AgTlSe₂ in No. 166, +2.4% biaxial strain in the (11-20) plane / HISS (remark: doubtful: the cells may differ in a second way, such as a distortion that only some of them made, so their differences needn't come from the stated change; without LO-TO splitting) / highest optical phonon frequency at Γ 203 1/cm
Zr₂TiCu in No. 131 / PET-MAD-S 1.6 (machine-learned potential) / bulk modulus B 105 GPa
SiGe₄C in No. 156, +1.5% uniaxial strain along [1-100] / PET-MAD-S 1.6 (machine-learned potential) / lowest zone-center optical phonon frequency (negative if imaginary) 66.53 1/cm
CuNiSn₄ in No. 123 / BEEF-vdW / average volume per atom 22 A^3/atom
2H-WS₂, at 1.5 GPa / r²SCAN+D3(BJ) / a 3.157 angstrom / lattice constant c 12.14 angstrom / density 7.857 g/cm³ / average nearest-neighbor distance ⟨dNN⟩ 2.400 angstrom / smallest first-neighbour distance of sulfur 2.400 angstrom / longest S–X distance (X = first-shell neighbor) 2.400 angstrom [expt.: WS2 (2H, P63/mmc) at ambient pressure: a = 3.16 Å; WS2 (tungstenite, hexagonal, P63/mmc) at ambient pressure: density = 7.5 g/cm³ (283 K)]
Ga₂PbBr₆ in No. 146 / HSE06+D3 / a 6.994 angstrom / lattice constant c 22.75 angstrom / density 4.269 g/cm³ / average nearest-neighbor distance ⟨dNN⟩ 2.472 angstrom / smallest first-neighbour distance of lead 3.081 angstrom / longest Pb–X distance (X = first-shell neighbor) 3.085 angstrom
Ag₃InGa₂O₆ in No. 12 / r²SCAN+D4 (remark: doubtful) / hole conductivity effective mass (directional harmonic mean) 0.728 m₀
Ti₃MoRu₂ in No. 123 / MS0 / electronic density of states near the Fermi level (within about 0.4 eV) 0.650 states/eV per atom
MgCdSi2P4 in I-4 / SCAN (remark: doubtful: it includes the strain energy of another functional's geometry) / enthalpy of formation -0.4 eV/atom
Ni₅GeGa in No. 123 / DFT-PBEsol / enthalpy of formation -0.2 eV/atom
Er₃InO in No. 221 / MACE-MPA-0 (machine-learned potential) (remark: without LO-TO splitting) / highest optical phonon frequency at Γ 283 1/cm
BaScAgS₂Se in No. 63, at 1 GPa / PET-OMAD-S (machine-learned potential) / average volume per atom 23 A^3/atom
NbCoSi in No. 216 / PET-OMat-S (machine-learned potential) / enthalpy of formation -0.6 eV/atom
InGaAl₃P₅ in No. 160 / DFT-PBEsol (remark: doubtful) / static dielectric constant κ 12
CuAgMnSiTe₄ in No. 82, on the lattice of CuAgHgSiTe4 / DFT-HSE06 / computed band gap Eg 1.3 eV
Zr₂VW in No. 166 / DFT-r2SCAN / average volume per atom 19 A^3/atom
CdHgSeTe in P3m1 / PET-OMat-S (machine-learned potential) / lowest zone-center optical phonon frequency (negative if imaginary) 20.12 1/cm
In₂AlGaB₂P₆ in No. 1 / TASK / hole conductivity effective mass (directional harmonic mean) 0.280 m₀
Hf3TiRh2 in P4mm / PET-OMat-S (machine-learned potential) / average volume per atom 18 A^3/atom
Mn₂InGa in No. 123 / DFT-HSE06 (remark: doubtful; without LO-TO splitting) / highest optical phonon frequency at Γ 186 1/cm
Cu₂ZrAs₂ in No. 164 / DFT-PBEsol / elastic tensor component C33 189.9 GPa / elastic tensor component C44 18.40 GPa / Voigt-Reuss-Hill Poisson ratio ν_VRH 0.369 / longitudinal sound velocity vl (polycrystalline) 4.860 km s⁻¹ / polycrystalline shear wave velocity 2.216 km s⁻¹ / θD from the mean sound velocity 291.1 K
Sr₄SbAs₃H₄ in No. 8 / DFT-r2SCAN / hole conductivity effective mass (directional harmonic mean) 0.286 m₀ / highest Γ-point phonon frequency of the simulation cell 1994 1/cm / mixing energy relative to SrAsH and SrSbH in the P21/m structure 12.02 meV/atom
AgHTe in No. 11 / DFT-PBEsol / lowest zone-center optical phonon frequency (negative if imaginary) 63.00 1/cm
1T-SnSe₂ / DFT (LDA) / average volume per atom 25 A^3/atom [expt.: volume = 25.74 Å³/atom (diffraction)]